Computed values

PET-MAD-S 1.6 (machine-learned potential) run on La₂C₂N₄ClF (space group Pm) finished: volume = 15 Å³/atom
r2SCAN run on CoSnF6 (space group R-3) finished: volume = 13 Å³/atom; vs experiment: volume 13.65 Å³/atom (diffraction)
r2SCAN+D3(BJ)-ATM run on SnBiTe₃ (space group R3̄) finished: volume = 36 Å³/atom
PBEsol run on anticotunnite Li₂O, (001) plane strained biaxially by -1.2% finished: volume = 7 Å³/atom; vs experiment: unstrained Li2O (Fm-3m): volume 8.22 Å³/atom (diffraction)
GAM run on PbBe₇S₅Se₃ (space group P3m1) finished: volume = 18 Å³/atom
r2SCAN run on Mg₆CuGa₂ (space group P6̄2m) finished: volume = 19 Å³/atom
HSE06 run on InAuSn (space group F4̄3m) finished: volume = 24 Å³/atom
PBEsol run on MgZn3S4 (space group P-43m) finished: volume = 20 Å³/atom
PBEsol run on Al₆BAs₇ (space group R3m) finished: volume = 22 Å³/atom
r2SCAN+SOC run on K2Tl3InBr6 (space group C2) finished: volume = 37 Å³/atom
rVV10 run on ZrPtSSe₃ (space group P3m1), (0001) plane strained biaxially by +1.5% finished: volume = 24 Å³/atom
HSE06 run on Sr₂RuCdO₆ (space group C2/m) finished: volume = 13 Å³/atom
HSE06 run on Ti₄MgC₂P (space group P6̄m2) finished: volume = 14 Å³/atom
HSE06 run on PbSnZn₂Te₄ (space group C2/m) finished: volume = 28 Å³/atom
r2SCAN+D3(BJ) run on MgLa₂VO₆ (space group R3̄) finished: volume = 12 Å³/atom
r2SCAN run on InOF (space group P2₁/c) finished: volume = 13 Å³/atom; vs experiment: InOF (Fddd): volume 12.48 Å³/atom (diffraction)
PET-OMAD-S+D3(BJ) (machine-learned potential) run on InGeSbS (space group P3m1) finished: volume = 26 Å³/atom
PET-MAD-S 1.6 (machine-learned potential) run on Hf₂PbC (space group P6₃/mmc), (0001) plane strained biaxially by -0.75% finished: volume = 18 Å³/atom
HSE06 run on CrAg₈ (space group I4/mmm) finished: volume = 18 Å³/atom
PBEsol run on HfPtSi (space group Imm2) finished: volume = 16 Å³/atom; vs experiment: HfPtSi (Pnma): volume 15.91 Å³/atom (diffraction)
HSE06 run on CsK₂Ag₂H₅ (space group C2/m) finished: volume = 20 Å³/atom
r2SCAN run on GeSi₅ (space group I4̄m2) finished: volume = 20 Å³/atom
PET-MAD-S 1.6 (machine-learned potential) run on CuAg₃Si₂Se₆ (space group P1), external pressure of 1 GPa finished: volume = 23 Å³/atom
r2SCAN run on Ba3Lu4O9 (space group R32) finished: volume = 16 Å³/atom; vs experiment: Ba3Lu4O9 (R3): volume 16.24 Å³/atom (diffraction)
PET-OMat-S+D3(BJ) (machine-learned potential) run on Li3ClI2 (space group Imm2), +0.75% biaxial strain in the (001) plane finished: volume = 27 Å³/atom
r2SCAN run on Li₃PS₃ (space group R3m) finished: volume = 18 Å³/atom
r2SCAN+rVV10 run on Ge₂SeTe (space group R3m), (0001) plane strained biaxially by +3% finished: volume = 27 Å³/atom
HSE06 run on CsRbH2S2 (space group Pm), -0.75% biaxial strain in the (100) plane finished: volume = 30 Å³/atom
r2SCAN run on Cd₃In₂GaP₃Se₃ (space group Cm), (010) plane strained biaxially by -0.8% finished: volume = 26 Å³/atom
PET-OMAD-S (machine-learned potential) run on ZrSiC₂ (space group P6₃mc) finished: volume = 13 Å³/atom
PBEsol run on MgCdO₂ (space group R3̄m) finished: volume = 11 Å³/atom
LDA run on NaAlS₂ (space group C2/c) finished: volume = 20 Å³/atom